DFT results

CsTiSe2 (C2/c); HSE06; unit-cell parameter a 7.943 Å; b-axis lattice constant 13.04 Å; cell parameter along the c axis 6.086 Å; crystal density 3.854 g/cm3; average nearest-neighbor distance ⟨dNN⟩ 2.798 Å; angle β between the conventional lattice vectors a and c 112.2 °
Sr2Pb4O4BrCl3 (P1, no. 1), -2% (001) biaxial strain; r²SCAN+rVV10; unit-cell parameter a 6.807 Å; b-axis lattice constant 6.874 Å; cell parameter along the c axis 7.883 Å; crystal density 6.301 g/cm3; average nearest-neighbor distance ⟨dNN⟩ 2.467 Å; shortest Cl–neighbor distance in the first coordination shell 2.850 Å
lanthanum rhodium oxide LaRh2O6 (P-31m, no. 162); r²SCAN; unit-cell parameter a 5.193 Å; cell parameter along the c axis 5.137 Å; crystal density 6.100 g/cm3; average nearest-neighbor distance ⟨dNN⟩ 2.017 Å; shortest La–neighbor distance in the first coordination shell 2.430 Å; largest La–ligand distance in the first coordination shell 2.430 Å
Sn3Ge7Si2 (Cm, no. 8), -2% (010) biaxial strain; r²SCAN; unit-cell parameter a 15.12 Å; b-axis lattice constant 4.151 Å; cell parameter along the c axis 9.686 Å; crystal density 5.230 g/cm3; average nearest-neighbor distance ⟨dNN⟩ 2.459 Å; shortest Ge–neighbor distance in the first coordination shell 2.368 Å
SiSb4Te7 (P-3m1), -1.2% biaxial strain in the (0001) plane; r²SCAN+rVV10; unit-cell parameter a 4.200 Å; cell parameter along the c axis 24.40 Å; crystal density 6.274 g/cm3; average nearest-neighbor distance ⟨dNN⟩ 2.979 Å; shortest Te–neighbor distance in the first coordination shell 2.907 Å; largest Te–ligand distance in the first coordination shell 3.175 Å
K4Na2SbBi (P-6m2, no. 187), uniaxially strained by -1.2% along [1-100]; HSE06; unit-cell parameter a 5.628 Å; cell parameter along the c axis 11.15 Å; crystal density 2.873 g/cm3; average nearest-neighbor distance ⟨dNN⟩ 3.446 Å; shortest Na–neighbor distance in the first coordination shell 3.232 Å; largest Na–ligand distance in the first coordination shell 3.277 Å
intermetallic La2Pd2Ag (Cmmm, no. 65), -1% (001) biaxial strain; r²SCAN; unit-cell parameter a 4.165 Å; b-axis lattice constant 14.82 Å; cell parameter along the c axis 3.935 Å; crystal density 8.182 g/cm3; average nearest-neighbor distance ⟨dNN⟩ 2.863 Å; shortest La–neighbor distance in the first coordination shell 2.988 Å
C6H5ClN2O2 (Pc, no. 7), at 0.5 GPa; rVV10; unit-cell parameter a 10.99 Å; b-axis lattice constant 3.611 Å; cell parameter along the c axis 16.73 Å; crystal density 1.742 g/cm3; average nearest-neighbor distance ⟨dNN⟩ 1.203 Å; shortest O–neighbor distance in the first coordination shell 1.256 Å; vs experimental value: C6H5ClN2O2 (Pc): a = 11.272, b = 3.802, c = 17.016 Å (single crystal, 293 K, single-crystal diffraction, on the paper's own axes)
barium lanthanum palladium phosphide BaLaPd2P2 (P-3m1, no. 164), -1.2% (0001) biaxial strain; r²SCAN; unit-cell parameter a 4.192 Å; cell parameter along the c axis 8.827 Å; crystal density 6.811 g/cm3; average nearest-neighbor distance ⟨dNN⟩ 2.699 Å; shortest Ba–neighbor distance in the first coordination shell 3.364 Å; largest Ba–ligand distance in the first coordination shell 3.415 Å
Fe3Co3Ni (I4mm); r²SCAN; unit-cell parameter a 2.484 Å; cell parameter along the c axis 25.50 Å; crystal density 8.509 g/cm3; average nearest-neighbor distance ⟨dNN⟩ 2.473 Å; shortest Fe–neighbor distance in the first coordination shell 2.484 Å; largest Fe–ligand distance in the first coordination shell 2.638 Å
barium aluminum oxide BaAl4O7 (C2/c, no. 15), uniaxially strained by +1.2% along [001]; HSE06; unit-cell parameter a 13.20 Å; b-axis lattice constant 9.215 Å; cell parameter along the c axis 5.685 Å; crystal density 3.554 g/cm3; average nearest-neighbor distance ⟨dNN⟩ 1.825 Å; shortest Al–neighbor distance in the first coordination shell 1.722 Å
Cd3S2Se (R3m, no. 160); r²SCAN; unit-cell parameter a 4.218 Å; cell parameter along the c axis 30.96 Å; crystal density 5.015 g/cm3; average nearest-neighbor distance ⟨dNN⟩ 2.563 Å
plutonium ruthenium silicide PuRu2Si2 (Fmmm, no. 69), +1.2% (001) biaxial strain; PBEsol (remark: not the ground state); unit-cell parameter a 5.856 Å; b-axis lattice constant 5.877 Å; cell parameter along the c axis 9.538 Å; crystal density 10.16 g/cm3; average nearest-neighbor distance ⟨dNN⟩ 2.529 Å; shortest Pu–neighbor distance in the first coordination shell 3.160 Å
intermetallic TiAu4 (Pnma, no. 62), +1.5% (001) biaxial strain; r²SCAN; unit-cell parameter a 5.056 Å; b-axis lattice constant 4.888 Å; cell parameter along the c axis 14.00 Å; crystal density 16.05 g/cm3; average nearest-neighbor distance ⟨dNN⟩ 2.762 Å; shortest Au–neighbor distance in the first coordination shell 2.745 Å
Ag3AuHg2O8 (P-1), -1% uniaxial strain along [100]; HSE06; unit-cell parameter a 5.923 Å; b-axis lattice constant 6.023 Å; cell parameter along the c axis 6.560 Å; crystal density 9.659 g/cm3; average nearest-neighbor distance ⟨dNN⟩ 2.045 Å; shortest Hg–neighbor distance in the first coordination shell 2.430 Å
RhC6N6H3 (P-31m, no. 162), +1.2% (0001) biaxial strain; HSE06; unit-cell parameter a 6.794 Å; cell parameter along the c axis 5.581 Å; crystal density 1.950 g/cm3; average nearest-neighbor distance ⟨dNN⟩ 1.224 Å; shortest C–neighbor distance in the first coordination shell 1.149 Å; largest C–ligand distance in the first coordination shell 1.149 Å; vs experimental value: unstrained RhC6N6H3 (trigonal, P-31m): a = 6.56, c = 5.89 Å
GeC (germanium carbide) (P3m1, no. 156), at 5 GPa; r²SCAN; unit-cell parameter a 3.201 Å; cell parameter along the c axis 13.11 Å; crystal density 6.039 g/cm3; average nearest-neighbor distance ⟨dNN⟩ 1.961 Å; shortest Ge–neighbor distance in the first coordination shell 1.961 Å; largest Ge–ligand distance in the first coordination shell 1.971 Å
C8H28F6N2O4V2 (P-1), at 1 GPa; r²SCAN+D3(BJ); unit-cell parameter a 6.815 Å; b-axis lattice constant 7.872 Å; crystal density 1.765 g/cm3; average nearest-neighbor distance ⟨dNN⟩ 1.206 Å; shortest H–neighbor distance in the first coordination shell 0.985 Å; largest H–ligand distance in the first coordination shell 1.087 Å; vs experimental value: C8H28F6N2O4V2 (P-1): a = 7.012, b = 8.119, c = 9.047 Å (single crystal, single-crystal X-ray diffraction, on the paper's own axes)
In3GaNAs3 (R3m, no. 160); r²SCAN; unit-cell parameter a 4.078 Å; cell parameter along the c axis 40.26 Å; crystal density 5.610 g/cm3; average nearest-neighbor distance ⟨dNN⟩ 2.432 Å; shortest In–neighbor distance in the first coordination shell 2.151 Å; largest In–ligand distance in the first coordination shell 2.620 Å
zirconium tungsten ruthenium silicide Zr2WRu3Si3 (Amm2, no. 38); r²SCAN; unit-cell parameter a 3.733 Å; b-axis lattice constant 10.97 Å; cell parameter along the c axis 6.669 Å; crystal density 9.161 g/cm3; average nearest-neighbor distance ⟨dNN⟩ 2.528 Å; shortest Si–neighbor distance in the first coordination shell 2.396 Å
titanium molybdenum rhenium selenide TiMoReSe6 (Cm, no. 8), -1.2% (010) biaxial strain; r²SCAN+rVV10; unit-cell parameter a 15.97 Å; b-axis lattice constant 3.351 Å; cell parameter along the c axis 7.409 Å; crystal density 7.256 g/cm3; average nearest-neighbor distance ⟨dNN⟩ 2.515 Å; shortest Re–neighbor distance in the first coordination shell 2.506 Å
SnH3BrClF (Pnma); r²SCAN+D3(BJ); unit-cell parameter a 10.65 Å; b-axis lattice constant 7.041 Å; cell parameter along the c axis 7.918 Å; crystal density 2.865 g/cm3; average nearest-neighbor distance ⟨dNN⟩ 1.893 Å
YSc2In2N5 (Imm2); r²SCAN; unit-cell parameter a 3.298 Å; b-axis lattice constant 4.679 Å; cell parameter along the c axis 16.33 Å; crystal density 6.306 g/cm3; average nearest-neighbor distance ⟨dNN⟩ 2.284 Å
Sr3Ru2O7 (bilayer strontium ruthenate) (I4/mmm, no. 139), -2% (110) biaxial strain; r²SCAN; unit-cell parameter a 3.933 Å; cell parameter along the c axis 19.89 Å; crystal density 6.231 g/cm3; average nearest-neighbor distance ⟨dNN⟩ 2.094 Å; shortest Sr–neighbor distance in the first coordination shell 2.372 Å; largest Sr–ligand distance in the first coordination shell 2.844 Å; vs experimental value: unstrained Sr3Ru2O7 (I4/mmm): a = 3.887, c = 20.732 Å (295 K, powder X-ray diffraction)
Cu2ZnSnS4 (CZTS) (I-4, no. 82); r²SCAN; unit-cell parameter a 5.413 Å; cell parameter along the c axis 10.82 Å; crystal density 4.604 g/cm3; average nearest-neighbor distance ⟨dNN⟩ 2.322 Å; vs experimental value: a = 5.428 Å (kesterite), density = 4.56 g/cm³ (kesterite)
Cd3Zn2STe4 (Cm, no. 8); HSE06; unit-cell parameter a 14.66 Å; b-axis lattice constant 4.421 Å; cell parameter along the c axis 10.82 Å; crystal density 5.494 g/cm3; average nearest-neighbor distance ⟨dNN⟩ 2.616 Å; angle β between the conventional lattice vectors a and c 119.4 °
potassium telluride K2Te5 (C2/m, no. 12); r²SCAN; unit-cell parameter a 11.23 Å; b-axis lattice constant 9.070 Å; cell parameter along the c axis 5.818 Å; crystal density 4.475 g/cm3; average nearest-neighbor distance ⟨dNN⟩ 3.068 Å; angle β between the conventional lattice vectors a and c 116.2 °
face-centered cubic gold, +0.75% (111) biaxial strain; r²SCAN; unit-cell parameter a 4.129 Å; crystal density 18.59 g/cm3; average nearest-neighbor distance ⟨dNN⟩ 2.900 Å; shortest Au–neighbor distance in the first coordination shell 2.900 Å; largest Au–ligand distance in the first coordination shell 2.940 Å; out-of-plane strain ε⊥ for the (111) orientation -1.304 %; vs experimental value: unstrained Au (fcc, Fm-3m): a = 4.08 Å; unstrained Au (native gold, Fm-3m): density = 19.3 g/cm³
InAsS4 (I-4, no. 82); PBEsol; unit-cell parameter a 5.706 Å; cell parameter along the c axis 9.259 Å; crystal density 3.503 g/cm3; average nearest-neighbor distance ⟨dNN⟩ 2.236 Å
C4H4N8O2 (P2_1/c, no. 14), at 3 GPa; r²SCAN+D3(BJ); unit-cell parameter a 7.405 Å; b-axis lattice constant 6.162 Å; cell parameter along the c axis 7.392 Å; crystal density 2.071 g/cm3; average nearest-neighbor distance ⟨dNN⟩ 1.168 Å; shortest C–neighbor distance in the first coordination shell 1.072 Å; vs experimental value: C4H4N8O2 (P21/c): a = 7.581, b = 6.325, c = 7.891 Å (single crystal, 153 K, single-crystal X-ray diffraction, on the paper's own axes)
intermetallic TiCo2Sn (P4/mmm, no. 123), -1% (001) biaxial strain; r²SCAN; unit-cell parameter a 3.067 Å; cell parameter along the c axis 5.987 Å; crystal density 8.390 g/cm3; average nearest-neighbor distance ⟨dNN⟩ 2.603 Å; shortest Ti–neighbor distance in the first coordination shell 2.569 Å; largest Ti–ligand distance in the first coordination shell 2.569 Å; vs experimental value: unstrained TiCo2Sn (AlCu2Mn type, Fm-3m): density = 8.49 g/cm³ (X-ray density)
C2F6Se (P2_1/m, no. 11); HSE06+D3 (remark: doubtful: two programs disagree under rev-vdW-DF2); unit-cell parameter a 5.859 Å; b-axis lattice constant 7.829 Å; cell parameter along the c axis 5.966 Å